Computed values

At the DFT (r2SCAN) level, the (121) surface of Y3Cu4Ge4 [Immm] shows a surface energy per unit area of 1.27 J m⁻².
At the r2SCAN+U level, Ga4Cr2O9 [P-3c1, no. 165] shows an average volume per atom of 9.7 Å³ per atom.
According to DD-r2SCANH, neodymium sesquioxide (Nd2O3) [P-3m1, no. 164] (remark: 4f levels left out) has a computed bandgap of 6.10 eV. In the lab, Nd2O3 (P-3m1) shows a band gap of 4.6 eV.
According to a fit to the RPA's screening (on r2SCAN's bands), InSbS2 [P21/m, no. 11] has an inverse range of the dielectric screening of 1.21 Å⁻¹.
At the DFT (r2SCAN) level, NdTa3O9 [P21/m, no. 11] shows an average volume per atom of 12.9 Å³ per atom. In the lab, NdTa3O9 (P21/m) shows a volume of 12.79 Å³/atom (diffraction).
According to DFT (r2SCAN), the (11-21) surface of CrGe2 [P6222] has a surface energy per unit area of 0.73 J m⁻².
At the DFT (r2SCAN) level, Cs2PbO3 [Cmcm, no. 63] shows a bulk elastic modulus of 42 GPa.
According to r2SCAN+rVV10, a (0 0 1)-oriented PtSiSb surface [Pbca, no. 61] has an electron affinity (semilocal DFT) of 4.86 eV and an ionisation potential from a semi-local functional of 5.06 eV.
According to RPBE, a (1 0 2)-oriented Mg3ZnTe4 surface [I-42m, no. 121] has a RPBE-calculated adsorption energy E_ads for H2O of -0.75 eV.
At the DFT (r2SCAN) level, a (10-10)-oriented YWN2 surface [P63/mmc, no. 194] shows an E_vac − EF of 2.60 eV.
At the hybrid DFT (HSE06) level, Sr3CaTi4O12 [Pm, no. 6] shows a heat of formation of -3.27 eV/atom.
According to DFT (r2SCAN), Ca4Al6O12Se [I-43m] has an average volume per atom of 16.2 Å³ per atom.
At the DFT (r2SCAN) level, a (1 1 0)-oriented PdTl2 surface [I4/mcm, no. 140] (remark: on the first side of (110), O next to Pd and Tl, H to Pd) shows a r2SCAN H2O* dissociation barrier of 1.24 eV, a r2SCAN H2O(g) dissociative chemisorption barrier of 1.00 eV and an ETS(H2O dissociation, r²SCAN) of 1.00 eV.
According to DFT (r2SCAN), the (120) surface of Nb4MoSb4 [I4/m] has a surface energy per unit area of 0.88 J m⁻².
At the RPBE level, a (1 1 1)-oriented Ba3Ge5 surface [Cmcm, no. 63] shows a DFT-RPBE adsorption energy E_ads of N of 0.22 eV.
At the DFT (r2SCAN) level, a (1 2 1)-oriented olivine-type CaYGaO4 surface [Pnma, no. 62] shows a surface energy per unit area of 1.16 J m⁻².
According to r2SCAN, against HSE06's band edges, interstitial Cl in perovskite YGaO3 [Pnma] has a donor CTL below the CB minimum of 2.76 eV, an energy of the defect's acceptor level (E_VBM = 0) of 3.06 eV and a deepest defect transition level, from the nearer of the VBM and CBM of 2.76 eV.
At the hybrid DFT (HSE06) level, chalcopyrite BeGeAs2 shows a computed smallest direct gap of 1.69 eV and a computed band gap with SOC of 1.17 eV.
At the the study of a defect (r2SCAN, against HSE06's band edges) level, V on Sc's site in Sr2Sc2O5 [C2/m] shows a defect formation energy for a midgap Fermi level, minimized over the allowed atomic chemical potentials of -0.47 eV.
According to DFT (r2SCAN), a (0 0 1)-oriented Ni4Pb3Si surface [P21/m, no. 11] (non-spin-polarized) has a surface energy per unit area of 0.40 J m⁻².
At the RPBE level, PmIr2P2 [P4/nmm, no. 129] (remark: −0.62 eV and −0.45 eV on other faces) shows a DFT-RPBE adsorption energy E_ads of H of -0.37 eV.
According to r2SCAN+rVV10, Al2CS [P-4m2, no. 115] has a computed smallest direct gap of 1.75 eV.
According to DFT (r2SCAN), the B interstitial (B_i) in TaW7 [Im-3m, no. 229] has a binding energy Eb of one inserted B atom of -1.62 eV, a volume change on inserting one B atom of 10.5 Å3 and a difference in total cell magnetic moment (with minus without one interstitial B atom) of 0.00 Bohr magnetons.
According to DD-RSH-CAM with spin-orbit coupling, La2Sb3O9H3 [Pnma, no. 62] has a computed bandgap of 4.80 eV.